GaAlO3 (#148), [11-20] axis strained uniaxially by -3% / MACE-MPA-0 (machine-learned potential) / volume: 9.2 Å³/atom
cubic perovskite caesium magnesium fluoride / PET-OMat-S (machine-learned potential) / volume: 15.4 Å³/atom
InGaO3 (R3c), -0.8% biaxial strain in the (11-20) plane / PET-MAD-S 1.6 (machine-learned potential) / volume: 10.9 Å³/atom; vs measured: unstrained InGaO3 (P63/mmc): volume 11.42 Å³/atom (diffraction)
Zr2Si3C3Sn2 (P3m1), at 2 GPa / r2SCAN / volume: 16.3 Å³/atom
HfZr3O8 (#115), +0.5% isotropic strain within the (001) plane / PBEsol / volume: 11.1 Å³/atom
orthorhombic tridymite (silicon(IV) oxide) (#20), [100] axis strained uniaxially by -1% / BKS (force field) / volume: 14.6 Å³/atom; vs measured: unstrained SiO2 (C2221): volume 15.08 Å³/atom (diffraction)
In2SbAs (#115), pressure: 4 GPa / PBEsol+D3(BJ) / volume: 28.9 Å³/atom
WTi3C4 (#166) / PET-OMat-S (machine-learned potential) / volume: 10.2 Å³/atom